## tetragonal W₂RhCo in I4/mmm
r²SCAN results
density of states within about 0.4 eV of the Fermi level: 0.541 states/eV per atom

## trigonal Pt₂Al₃ in P-3m1, Hf_Al (6-fold site), 1 in 18
HSE results
substitution energy: 1.02 eV

## Pd13Cu3 in Amm2, neutral C interstitial, 32-atom cell, Pd-rich
HSE results
remark: doubtful: it includes the strain energy of another functional's geometry
formation energy: 0.02 eV

## orthorhombic Ca₃Pd₂Au in Cmmm, neutral V_Au, 24-atom cell, from the pure elements
GGA-PBEsol results
formation energy: 1.37 eV

## monoclinic SnSi₅Ge₆ in P2, As_Ge (next to 3 Si and 1 Sn), 1 in 12
DFT-LDA results
remark: doubtful: it includes the strain energy of another functional's geometry
substitution energy: 0.43 eV

## PtS in P42/m
r²SCAN results
volume: 17.2 Å³ per atom
expt.: PtS (P42/mmc): volume = 18.36 Å³/atom (diffraction)

## monoclinic Mg₂Zn₃SSe₄ in Cm
PET-OMat-S (machine-learned potential) results
lowest optical phonon at the zone centre (negative if imaginary): 48.19 cm⁻¹

## trigonal HfNb₅C₃N₃ in P3m1, neutral V_C (site 3 of 3), 48-atom cell
GGA-PBEsol results
density of states within about 0.4 eV of the Fermi level: 0.342 states/eV per atom

## rhombohedral Ga₃B₂NP₄ (11-20) in R3m, 3.4 Å film
r²SCAN results
mean distance to the nearest neighbour: 1.907 Å
distance between the film's outermost nuclei: 2.605 Å
shortest distance between two atoms: 1.827 Å

## rhombohedral ZrMoN₂ in R-3, Sc_Zr (site 2 of 2), 1 in 12
optB88-vdW results
density of states within about 0.4 eV of the Fermi level: 0.330 states/eV per atom

## trigonal La₃FeAl₃Si₂ in P31m, Ge_Si, 1 in 6
r2SCAN-L results
remark: doubtful: it includes the strain energy of another functional's geometry
substitution energy: -0.35 eV

## tetragonal Ta₂Co in I4/mcm
MACE-MPA-0 (machine-learned potential) results
volume: 15.6 Å³ per atom
expt.: volume = 15.49 Å³/atom (diffraction)

## tetragonal TiVRu in I4mm, W_Ti, 1 in 9
PET-OMAD-S (machine-learned potential) results
substitution energy: 0.84 eV

## monoclinic MgPt₅Ag₂ in C2/m, neutral Bᵢ, 32-atom cell, from the pure elements
GGA-PBEsol results
formation energy: -0.72 eV

## monoclinic Ca₂Au₂Mg₃ZnGa₂ in C2
GGA-PBEsol results
volume: 20.4 Å³ per atom

## monoclinic Ta₃WS₇Se in Cm
r2SCAN+rVV10 results
lattice constant a: 5.722 Å
lattice constant b: 3.304 Å
lattice constant c: 24.79 Å

## tetragonal Rb₂NiCl₅ in I4mm
DFT-LDA results
hole mass (harmonic mean over directions): 1.972 m_e
largest spin moment on one atom: 0.634 μB

## In3GaPSb3 in R3m, (11-20) surface, 11.1 Å film
HISS results
ionization energy: 5.21 eV

## NiFe in I41/amd, (101) surface, 12.5 Å film
GGA-PBEsol results
surface energy: 2.92 J/m²

## Cr₂ZrS₄, (001) thin film, about 11 Å thick (on the ordered crystal's own axes), with Se for the outermost S
HSE results
calculated band gap: 0.00 eV

## tetragonal La₂ReO₅ in I4/m
HSE results
calculated smallest direct gap: 2.072 eV

## monoclinic Mg₂MnSe₃ in Cm
PBEsol+DMFT results
remark: not the ground state
largest lasting moment of a d shell in the paramagnet: 4.828 μB
largest instantaneous moment of a d shell: 4.845 μB

## tetragonal Yb₂CdS₄ in I4₁/amd, neutral Cd_S, 28-atom cell, from the pure elements
SCAN+rVV10 results
remark: doubtful: it includes the strain energy of another functional's geometry
formation energy: 6.93 eV

## Ba2RhNi in R3m
PET-OMat-S (machine-learned potential) results
lowest optical phonon at the zone centre (negative if imaginary): 49.39 cm⁻¹